First-principles data

Formula & Space group & Case & experiment & Method & Remark & Result \\
\hline
Sr$_2$SnIrO$_6$ & C2/m & - & - & MACE-MPA-0 (machine-learned potential) & - & bulk modulus 146 GPa \\
WTeO6 & P2/m & - & - & PET-OMat-S (machine-learned potential) & without LO-TO splitting & highest phonon wavenumber at q = 0 (without LO–TO splitting) 993 cm-1 \\
Zr$_2$Sn$_2$S$_7$Se & P3m1 & - & - & rVV10 & without LO-TO splitting & highest phonon wavenumber at q = 0 (without LO–TO splitting) 328 cm-1 \\
Ba$_2$BiTaO$_6$ & R$\bar{3}$ & -1.6% strain applied along the [11$\bar{2}$0] axis & - & PBEsol & doubtful: the cells may differ in a second way, such as a distortion that only some of them made, so their differences needn't come from the stated change & cell volume per atom 15.5 Å³/atom \\
CuRh$_2$Se$_4$ & Fd$\bar{3}$m & - & - & MACE-MPA-0 (machine-learned potential) & - & formation energy per atom -0.40 eV/atom \\
monoclinic benzene (C$_6$H$_6$) & - & (001) in-plane biaxial strain of +3% & unstrained C6H6 (P21/c): volume 8.51 Å³/atom (296 K, diffraction) & r2SCAN+D3(BJ)-ATM & - & cell volume per atom 9.6 Å³/atom \\
Ba$_3$Cr$_2$O$_8$ & R$\bar{3}$m & (10$\bar{1}$0) in-plane biaxial strain of +2.25% & - & r2SCAN & - & ε$_⊥$ (normal to the (10$\bar{1}$0) plane) -2.167 % \\
HfFe$_4$Al$_8$ & I4/mmm & external pressure of 2.5 GPa & - & PBEsol & - & cell volume per atom 13.4 Å³/atom \\
HfNbO4 & C2/m & - & - & PET-OMat-S (machine-learned potential) & without LO-TO splitting & highest phonon wavenumber at q = 0 (without LO–TO splitting) 817 cm-1 \\
C$_{10}$H$_{14}$MgN$_4$O$_8$ & P$\bar{1}$ & external pressure of 2 GPa & - & OFR2 & doubtful & m$_e$* 2.14 m0 \\
C$_4$H$_4$N$_8$O$_2$ & P2$_1$/c & external pressure of 6 GPa & - & r2SCAN+D3(BJ) & - & lowest optical phonon frequency at Γ (imaginary shown as negative) 78.89 cm-1 \\
Pd$_3$PtCu$_4$ & P4/mmm & P4/mmm-ordered, unlike-pair fraction 50% & - & MACE-MPA-0 (machine-learned potential) & - & configurational energy (Im$\bar{3}$m ordering taken as zero) 2.318 meV per atom \\
Ag$_3$SF$_2$ & Immm & - & - & r2SCAN & - & formation energy per atom -0.86 eV/atom \\
Mo$_5$Rh$_3$Ni$_2$ & Cm & external pressure of 10 GPa & - & HSE06 & - & theoretical electronic band gap 0.00 eV \\
Ba$_5$Sb$_2$OSe & P4/mmm & - & - & SevenNet-0 (machine-learned potential) & - & bulk modulus 29 GPa \\
Au$_2$ZnSiS$_4$ & I$\bar{4}$ & - & - & WC & - & formation energy per atom -0.39 eV/atom \\